{"formula": "gamma′-Co3Ti", "xc": "PBEsol", "remark": "doubtful", "DOS within ~0.2 eV of E_F [states/eV per atom]": 1.124, "spin polarization near the Fermi level [%]": -70.82}
{"formula": "Fe", "sg": "Fm-3m", "case": "(111) surface, 3.9 Å film", "xc": "WC", "DOS within ~0.2 eV of E_F [states/eV per atom]": 1.996, "maximum spin magnetic moment on a single atom [Bohr magnetons]": 0.000}
{"formula": "rocksalt holmium bismuthide", "xc": "PBE", "DOS within ~0.2 eV of E_F [states/eV per atom]": 7.411, "average Fermi velocity [10⁵ m/s]": 0.347, "spin polarization near the Fermi level [%]": -97.60, "maximum spin magnetic moment on a single atom [Bohr magnetons]": 3.793, "expt.": "ordered moment 10.3 μB (tetragonally distorted rock-salt, antiferromagnetic, single crystal, for Ho, single-crystal neutron diffraction refinement)"}
{"formula": "SnTi2", "sg": "P6_3/mmc", "xc": "PBE", "remark": "doubtful", "DOS within ~0.2 eV of E_F [states/eV per atom]": 0.547}
{"formula": "VWSi4", "sg": "C2/m", "case": "(110) surface, 5.9 Å film", "xc": "PBE", "DOS within ~0.2 eV of E_F [states/eV per atom]": 0.677}
{"formula": "NbSSe", "sg": "P3m1", "case": "sheet, 3 layers", "xc": "PBE+D3(BJ)", "DOS within ~0.2 eV of E_F [states/eV per atom]": 0.594}
{"formula": "Pt2Ni3", "sg": "C2/m", "case": "(001) surface, 8.4 Å film", "xc": "vdW-DF-cx", "DOS within ~0.2 eV of E_F [states/eV per atom]": 1.709, "spin polarization near the Fermi level [%]": -67.10, "maximum spin magnetic moment on a single atom [Bohr magnetons]": 0.829}
{"formula": "TiCo", "case": "film with its surfaces parallel to the (110) planes, ~8 Å thick, outermost Ti replaced by Mn", "xc": "PW91", "DOS within ~0.2 eV of E_F [states/eV per atom]": 0.780, "spin polarization near the Fermi level [%]": -7.83, "maximum spin magnetic moment on a single atom [Bohr magnetons]": 3.576}
{"formula": "VTa2C3(110) surface", "sg": "I4/mmm", "case": "4.4 Å thick film", "xc": "PBE", "DOS within ~0.2 eV of E_F [states/eV per atom]": 0.452}
{"formula": "NiPtCoMn", "sg": "Pmm2", "xc": "PBE", "DOS within ~0.2 eV of E_F [states/eV per atom]": 0.917, "average Fermi velocity [10⁵ m/s]": 2.690, "spin polarization near the Fermi level [%]": -27.19, "maximum spin magnetic moment on a single atom [Bohr magnetons]": 3.261}
{"formula": "Ni2CoMn(110) surface", "sg": "Pmmm", "case": "4.1 Å thick film", "xc": "PBEsol", "remark": "not the ground state; doubtful", "DOS within ~0.2 eV of E_F [states/eV per atom]": 1.280, "spin polarization near the Fermi level [%]": -59.14, "maximum spin magnetic moment on a single atom [Bohr magnetons]": 3.400}
{"formula": "AlNiMnSi(110) surface", "sg": "F-43m", "case": "4.0 Å thick film", "xc": "r2SCAN", "remark": "doubtful", "DOS within ~0.2 eV of E_F [states/eV per atom]": 0.450, "spin polarization near the Fermi level [%]": -11.45}